Simulation summary

crystal, space group, case, theory, calculated smallest direct gap [eV], measured
wurtzite magnesium telluride, "P63mc, No. 186", -, r2SCAN+D3(BJ)-ATM, 3.235, "band gap 3.49 eV (β, wurtzite, direct)"
C40 chromium disilicide, -, -, evGW@r2SCAN, 0.877, smallest direct gap 0.67 eV (optical absorption)
tetragonal Al6PAs5, "P-4m2, No. 115", at 3 GPa, evGW0@r2SCAN, 2.023, -
monoclinic Zn3BiI3, "Pm, No. 6", -, HSE06, 1.096, -
In5P2As3, Cm, at 1.5 GPa, r²SCAN, 0.553, "In5P2As3 (alloy, F-43m): band gap 0.79 eV (film, 77 K, photoluminescence)"
rhombohedral Mg7S2Se3Te2, "R3m, No. 160", -, HSE06, 2.225, -
rhombohedral Al4TeSeS2, "R3m, No. 160", at 1 GPa, DD-r2SCANH, 2.545, -
orthorhombic BaCdF4, "Cmcm, No. 63", on the lattice of BaMgF4, RS-DDH, 8.036, -